First-principles data

DFT (PBEsol) run on TaP [I41md], -0.8% uniaxial strain along [110] (remark: without LO-TO splitting) finished: ω_max(Γ) = 410 cm⁻¹ [experiment: unstrained TaP (I41md): highest zone-centre phonon 411 cm⁻¹ (single crystal, Raman at room temperature)]